Calculations on cubic lanthanum oxyfluoride (space group F-43m) with HSE06 yield a calculated band gap of 6.74 eV.

Calculations on Zn3Cs2GeSb4 (space group Ibam) with r²SCAN yield a volume of 31.8 Å³ per atom.

Calculations on Ta3NbRu2 (space group Cmmm) with r²SCAN yield a magnetic moment of 0.00 μB per atom.

With HSE06, we obtain for Sn8Al15MnO32 (space group P1) a calculated band gap of 2.51 eV.

With HSEsol, we obtain for altaite (lead telluride) a volume of 33.4 Å³ per atom. Experimentally, PbTe (Fm-3m) has a volume of 33.73 Å³/atom (diffraction).

With r²SCAN, we obtain for Ti8N5 (space group P-4m2) an elongation of the equilibrium shape of 1.01, a flatness of the equilibrium shape of 1, a share of the equilibrium shape on its main form of face of 65 %, a mean surface energy of the equilibrium shape of 1.83 J/m² and a formation energy of a 5 nm particle of -1.388 eV per atom.

With r²SCAN, we obtain for the (111) Pt7Ge surface (space group Fm-3m) an adsorption energy of H by r2SCAN of -0.54 eV.

Calculations on Sb3SeS3 (space group P-1) with r2SCAN+D4 yield a density of 4.56 g/cm³, an energy above competing phases of 94 meV/atom and a states at Fermi level of 0.15 per eV per atom.

Calculations on ZnCd2Te3 (space group Cc) with G0W0 with spin-orbit coupling yield a calculated band gap of 1.72 eV.

Calculations on FeCu5O8 (space group F-43m) with r2SCAN+U+rVV10 yield a density of 5.95 g/cm³ and an energy above competing phases of 82 meV/atom.

Calculations on the (041) surface of Hf4O (space group Cmce) with r2SCAN+rVV10 yield a surface energy of 2.23 J/m².

With r²SCAN, we obtain for the (001) Ga3CoMg2 surface (space group Cmcm) a surface energy of 0.87 J/m².

Calculations on the point defect Ni_Co in CoBiC3O3 (space group I4_1/amd) with the study of a defect (r2SCAN+rVV10, along one configuration coordinate) yield a width of the defect's emission band at half its height, at 300 K of 0.37 eV and a defect's Huang-Rhys factor of 5.1.

Calculations on the (100) surface of BaGa2Sb2 (space group Pnma) with r2SCAN+rVV10 yield a surface energy of 0.57 J/m².

Calculations on the (100) Nd3NSe3 surface (space group Pnma) with r2SCAN+D4 yield a surface energy of 0.47 J/m².

Calculations on a neutral Si vacancy in Sc3Si5 (space group P-62m) with r2SCAN with the RPA's correction yield an energy of a vacancy of the most electronegative element with the RPA's correction of 0.40 eV.